Computed values

- wurtzite gallium(III) nitride [P63mc], (10-10) face, 8.3 Å thin film: GGA-PBEsol EA 4.1 eV [expt.: electron affinity 4.06 eV ((10-10) face, scanning tunnelling spectroscopy in vacuum)]
- GeSi5 [P3m1], (11-20) face, H-terminated 5.8 Å slab: HSE06@PBE EA 3.1 eV
- chalcopyrite zinc tin phosphide, (1 1 0) face, 7.9 Å thin film: PBEsol+D3 EA 4.5 eV [expt.: ZnSnP2 (chalcopyrite, I-42d): electron affinity 4.25 eV]
- GaAlO3 [Pmn21], (1 0 0) face, 10.7 Å thin film: PBE+D3(BJ) (remark: doubtful: the cells may differ in a second way, such as a distortion that only some of them made, so their differences needn't come from the stated change) EA 4.4 eV
- MgCd2Se3 [P63mc], (10-10) face, 7.5 Å thin film: HSE06@PBE EA 4.0 eV
- GaAl4P2Sb3 [R3m], (11-20) face, 6.2 Å thin film: PBE+D3 EA 4.8 eV
- MgP2SnS6, free-standing 2D crystal: r²SCAN EA 3.7 eV
- Cd2HgSTe2 [Imm2], (0 1 0) face, 6.7 Å thin film: GGA-PBEsol EA 4.1 eV
- SnGe2 [P-3m1], (10-11) face, H-terminated 6.9 Å slab: GGA-PBEsol EA 4.2 eV
- Mg2Ti3O8 [C2/m], (1 0 0) face, 9.7 Å thin film: GGA-PBE EA 3.0 eV
- sodium tantalum oxide (NaTaO3) [Cmcm], (1 0 0) face, 7.2 Å thin film: MS2 EA 3.4 eV
- Ga5P2As2Sb [Imm2], (1 0 0) face, 8.0 Å thin film: HSE06+D3(BJ)-ATM EA 3.8 eV